Simulation summary

formula  symmetry  case  functional  remark  result  experimental value
cubic Fe$_{3}$Si (triiron silicide)  Pm$\bar{3}$m  -  PBE  -  enthalpy of formation -0.3 eV per atom  Fe3Si (Fm-3m): formation enthalpy -94.1 kJ/mol (298 K)
Ga4PAsSb2  Pm  -  PBE+D3  -  enthalpy of formation -0.3 eV per atom  -
tetragonal Ga$_{2}$AlAs$_{3}$  I$\bar{4}$m2  +1% biaxial strain in the (001) plane  PBEsol  -  theoretical E$_{gap}$ 0.5 eV  -
trigonal Ga$_{2}$AlAs$_{2}$Sb  P3m1  -  MACE-MPA-0 (machine-learned potential)  -  lowest optical-branch frequency at the BZ center (negative for an imaginary mode) 44.97 cm-1  -
MgZnTe2  R-3m  -  r2SCAN  -  V/N 25 Å³ per atom  -
monoclinic ordered Si$_{2.5}$Ge$_{0.5}$Sb$_{4}$  Pm  +2% uniaxial strain along [100]  PBEsol  -  unit cell dimension a 10.99 Å; cell parameter along the b axis 4.323 Å; c lattice constant 10.81 Å; theoretical density 4.428 g/cm^3; mean distance to the closest neighbouring atom 2.628 Å; shortest center-to-vertex distance in the Sb coordination polyhedron 2.600 Å  -
fluorite iridium oxide  Fm$\bar{3}$m  -  MACE-MPA-0 (machine-learned potential)  doubtful: the cell is unstable against strain in DFT  compression modulus 312 GPa  -
trigonal B$_{4}$N$_{3}$P  P3m1  -  PBEsol  -  V/N 7 Å³ per atom  -
monoclinic ZrTiNb$_{2}$N$_{4}$  C2/m  +1% uniaxial strain along [100]  MACE-MPA-0 (machine-learned potential)  -  strain-induced change in total energy 0.645 meV per atom; axial stress under uniaxial loading (tensile positive) 1.932 GPa  -
In$_{3}$AlGa$_{2}$Se$_{6}$  -  sheet, +1.2% biaxial strain in its plane  PBEsol  -  mean distance to the closest neighbouring atom 2.556 Å; thickness excluding van der Waals radii 5.061 Å; shortest center-to-vertex distance in the Se coordination polyhedron 2.480 Å; distance from Se to its farthest first-shell neighbor 2.637 Å  -
rock-salt ScAs  Fm-3m  -  PBEsol  -  theoretical density 5.021 g/cm^3; mean distance to the closest neighbouring atom 2.706 Å; unit cell dimension a 5.413 Å; ⟨d$_{NN}$⟩ (As site, 6-fold coordination) 2.706 Å  a = 5.46 Å (NaCl type)
hexagonal Hf$_{3}$Ru$_{3}$As$_{2}$P  P$\bar{6}$  +3% biaxial strain in the (11-20) plane, other dimensions held  PET-MAD-S 1.6 (machine-learned potential)  -  strain-induced change in total energy 35.02 meV per atom; mean in-plane stress (negative in compression) 11.30 GPa  -
WMoS2Se2  P-6m2  -3% biaxial strain in the (0001) plane  PBE+D3(BJ)  -  theoretical E$_{gap}$ 0.9 eV  WMoS2Se2 (alloy, P63/mmc): optical gap 1.74 eV (nanostructure, UV-Vis absorbance)
orthorhombic TaRuRhCo  Pmmm  -1.5% uniaxial strain along [010]  PBEsol  -  V/N 13 Å³ per atom  -
ZnCuSn2O6  Cm  -  PW91  doubtful: it includes the strain energy of another functional's geometry  enthalpy of formation -1.3 eV per atom  -
rhombohedral ordered Ge$_{1.5}$Si$_{1.5}$N$_{4}$  R3  -2.4% uniaxial strain along [0001]  PBEsol  doubtful  hole effective mass m$_{h}$* harmonically averaged over directions 1.314 m₀; strain-induced change in total energy 8.192 meV per atom  -